DFT results

TiZrHfSe6 in P3m1 by rVV10 => cell volume per atom 25 A^3/atom
Cs3RbNa2As2 in P3m1 by HSE06 => cell volume per atom 41 A^3/atom
lithium aluminum selenide in I-42d by PBEsol => cell volume per atom 23 A^3/atom
ZnSnMg2O4 in Pmm2 by r²SCAN+rVV10 => cell volume per atom 12 A^3/atom
Mn5CoPt2 in I4/mmm by PBEsol (remark: doubtful) => cell volume per atom 12 A^3/atom
AuZrCaLi in F-43m by AM05+SOC => cell volume per atom 21 A^3/atom
NiAs-type magnesium telluride by r2SCAN => cell volume per atom 26 A^3/atom [experiment: MgTe (P63mc): volume = 32.42 Å³/atom (diffraction)]
Sn2Ni3Cu3 in Fmmm, under biaxial strain of -3% in the (100) plane by PET-OMat-S (machine-learned potential) => cell volume per atom 13 A^3/atom